BaI2 (P-3m1); r2SCAN meta-GGA; E_f: -2.0 eV per atom; vs measured: BaI2 (Pnma): formation enthalpy -602 kJ/mol (298 K)
Ca8La4N18Ni3Ti6 (C2/m, No. 12); r2SCAN meta-GGA; E_f: -1.4 eV per atom
Ti2VMoTe5 (P21/m); r²SCAN+rVV10; E_f: -0.6 eV per atom
HfNbNi2 (R-3m, No. 166); r2SCAN meta-GGA; E_f: -0.3 eV per atom
B2Ba2F14Si (P-1, No. 2); r2SCAN meta-GGA; E_f: -3.6 eV per atom
PdS2 (C2/m, No. 12), without spin polarization; r²SCAN+rVV10; E_f: -0.3 eV per atom; vs measured: PdS2 (Pbca): formation enthalpy -18.7 kcal/mol (298 K)
AgZnAlO3 (P3); r2SCAN meta-GGA; E_f: -2.0 eV per atom
Ga3LuO6 (C2/c, No. 15); r2SCAN meta-GGA; E_f: -2.5 eV per atom
Pb3TiO5 (P21); r²SCAN+rVV10; E_f: -2.0 eV per atom
Nb2O5Sn (Pc, No. 7); r²SCAN+rVV10; E_f: -2.5 eV per atom
Rh2SbTe6 (Pbca, No. 61); r²SCAN+rVV10; E_f: -0.2 eV per atom
Ba5C2CuO2 (Pm, No. 6); r²SCAN+rVV10; E_f: -1.1 eV per atom
Cu2GeS6Sb2 (C2, No. 5); optB86b-vdW; E_f: -0.3 eV per atom
TcMn6Os (Amm2); r2SCAN meta-GGA; E_f: 0.0 eV per atom
Cu2Zn3NiV4O16 (C2/m); r²SCAN+U; E_f: -1.9 eV per atom
Co3Fe4Ni (Im-3m, No. 229); DFT (PBEsol); E_f: 0.0 eV per atom
Al54Nb13W14O81 (P321); r2SCAN meta-GGA; E_f: -2.7 eV per atom
N4SiZr2 (P212121, No. 19); r2SCAN meta-GGA; E_f: -1.6 eV per atom
MgSc2Se4 spinel; r2SCAN meta-GGA; E_f: -1.8 eV per atom
Mg3W5Ag2 (P4/mmm); r2SCAN meta-GGA; E_f: 0.6 eV per atom
O2W (Pnma, No. 62); r2SCAN meta-GGA; E_f: -1.9 eV per atom; vs measured: O2W (P21/c): formation enthalpy -590 kJ/mol (298 K)
AsPZr (Pnma, No. 62); r²SCAN+rVV10; E_f: -1.1 eV per atom
Fe2RhTa (P4mm, No. 99); r2SCAN meta-GGA; E_f: -0.2 eV per atom
CoCuInO4 (P-1, No. 2); r²SCAN+U; E_f: -1.2 eV per atom
Ca2La2O5 (P21/c, No. 14); r2SCAN meta-GGA; E_f: -3.4 eV per atom
Mn3TiVZr (P63mc, No. 186); r2SCAN meta-GGA; E_f: -0.2 eV per atom
Bi2SbSe5 (C2/m, No. 12); r²SCAN+rVV10; E_f: -0.3 eV per atom
ZrCo2 (P63/mmc); r2SCAN meta-GGA; E_f: -0.2 eV per atom; vs measured: ZrCo2 (Fd-3m): formation enthalpy -107 kJ/mol (298 K, direct synthesis calorimetry)
Ge2W3 (P63/mmc, No. 194); r2SCAN meta-GGA; E_f: 0.3 eV per atom
ordered AcFeGe0.5Si1.5 (Amm2, No. 38); r2SCAN meta-GGA; E_f: -0.5 eV per atom
CrRuSi2 (P21, No. 4); r2SCAN meta-GGA; E_f: -0.4 eV per atom
In2O5Sn (C2/c, No. 15); r²SCAN+rVV10; E_f: -1.9 eV per atom